DFT results

cubic BaTiO3 (space group Pm-3m) by r2SCAN (remark: has imaginary modes; without LO-TO splitting) => ω_max(Γ) 473 1/cm; vs measured: BaTiO3 (P4mm): highest zone-centre phonon = 515 cm⁻¹ (single crystal, Raman)
TeS2 (space group C2) by r2SCAN+rVV10 => average self-force constant of Te 103 N/m, average self-force constant of S 119 N/m